(H5O2)2(SO4) (P-421c): theory against experiment

Volume
- experiment: 9.36 Å³/atom (diffraction)
- experiment: 9.36 Å³/atom (diffraction)
- calculated, r²SCAN+rVV10: 8.84 Å³/atom